With HSE, we obtain for In2AlN3 (space group P-3m1) (biaxially strained by +0.8% in the (0001) plane) a calculated min. direct gap of 2.226 eV.

With DD-RSH-CAM, we obtain for ZB indium(III) phosphide (+3.6% shear, axes [110] and [001]) a calculated min. direct gap of 1.210 eV. Measurements on unstrained InP (zincblende, F-43m) find a band gap of 1.34 eV (300 K, direct).

Calculations on Ac3H3I2ClBr3 (space group Cm) with HSE06+D3(BJ) yield a calculated min. direct gap of 4.892 eV.

Calculations on GaAl3N4 (space group R-3m) (uniaxially strained by +0.75% along [1-100]) with BLYP+D3(BJ) yield a calculated min. direct gap of 3.793 eV. As measured, GaAl3N4 (alloy, P63mc) has a band gap of 5.2 eV (film, doped, 295 K, photoluminescence).

Calculations on LuBiO3 (space group R-3) with LAK yield a calculated min. direct gap of 3.127 eV.

Calculations on Mg2CuInSe4 (space group I-42m) with DSH yield a calculated min. direct gap of 2.564 eV.

With DD-RSH-CAM, we obtain for MgGa2Se3Te (space group P1) (uniaxially strained by +1.5% along [010]) a calculated min. direct gap of 2.912 eV.

With MS1, we obtain for ScAl5N6 (space group P-4m2) ((110)-plane biaxial strain: +1.6%, cell clamped out of plane) a calculated min. direct gap of 3.111 eV.

With r²SCANh, we obtain for Al2NP (space group P3m1) a calculated min. direct gap of 0.742 eV.

With r²SCAN+SOC, we obtain for Ga3P2As (space group C222) a calculated min. direct gap of 1.684 eV.

Calculations on La2CCl2 (space group P-3m1) (in the Gd2CCl2 lattice) with rVV10 (remark: doubtful: the gap is so narrow that the bands may be crossed or inverted) yield a calculated min. direct gap of 0.184 eV.

With SCAN, we obtain for LiTlRuH6 (space group P312) a calculated min. direct gap of 1.587 eV.